First-principles data

Crystal, Space group, Case, Functional, Remark, Result, measured
Cu2HgSiTe4, Pmn2_1, "temperature: 600, bands: hse06, carriers: holes, doping: 19", "AMSET without the carriers' screening of phonons (r²SCAN's bands fitted to HSE06's, with spin-orbit coupling)", -, "p-type carrier mobility at 600 K computed with AMSET 47 cm² V⁻¹ s⁻¹; μ_h (AMSET, 600 K, second-best axis) 51 cm² V⁻¹ s⁻¹; fraction of hole scattering due to polar phonons in the pure crystal at 600 K 94 %; Fröhlich scattering rate for holes in the pristine material at 600 K 65.9 per ps; hole mobility at p = 10¹⁹ cm⁻³ and 600 K (AMSET) 40 cm² V⁻¹ s⁻¹; hole conductivity σ_p from AMSET (10¹⁹ holes/cm³, 600 K) 63 S/cm", -
Sn13O24, P42/m, (310) surface, r2SCAN, -, surface energy σ 1.37 J/m^2, -
Hf2CCl2, P-3m1, -, r2SCAN, -, calculated energy gap 0.00 eV, -
Li2Ti3Pd2AuIn3, I-4m2, -, HSEsol, without LO-TO splitting, highest Γ-point phonon frequency 420 1/cm, -
W2O3(PO4)2, R-3m, -, r²SCAN+U, -, bulk modulus 90 GPa, -
BaGe2As2, P4_2mc, -, HSE06, -, calculated E_g (direct) 0.91 eV; density ρ 5.35 g/cm³; formation energy ΔE_cp relative to the most competing phases -19 meV/atom, "density = 5.37 g/cm³ (single crystal, measured density)"
NaAl4W3Re4O27, P2_1, pH: 7, "a Pourbaix diagram (r²SCAN, with tabulated energies of ions and oxides)", -, aqueous decomposition free energy ΔG_pbx at 1.23 V and pH 7 0.24 eV/atom; atomic fraction lost to dissolution or gas evolution at pH 7 and 1.23 V (excluding O and H) 67 %; Pilling–Bedworth ratio for the O-containing solids formed at pH 7 and 1.23 V 0.4, -
Pd5GeSb(0 0 1) surface, P4/mmm, -, r²SCAN+rVV10, -, surface energy σ 1.57 J/m^2, -
Lu6TeO12, R-3, -, HSE06, -, cell volume per atom 12.9 Å³ per atom, -
Hg2Se5, C2, "temperature: 600, bands: hse06, carriers: electrons, doping: 19", perturbation theory (r²SCAN), -, electronic relative permittivity ε_el provided to AMSET 11.1, -
NaTl2ScF6, Fm-3m, -, "r²SCAN, harmonic", -, "maximum phonon frequency (r2SCAN) 529 1/cm; lowest cell-doubling phonon frequency (r2SCAN, negative if imaginary) 31 1/cm; ratio of upper to lower edge energy of the lowest-energy phonon gap with the r2SCAN meta-GGA (taken as 1 if gapless) 1.3; square root of the one-axis MSD of fluorine atoms at 0 K calculated with the r²SCAN functional 0.0791 Å; average F-projected phonon frequency (r2SCAN) 226 1/cm; F-sublattice mean force constant at the r2SCAN level 82 N/m", -
AlSiAsO5, C2/c, -, r2SCAN, -, bulk modulus 71 GPa, -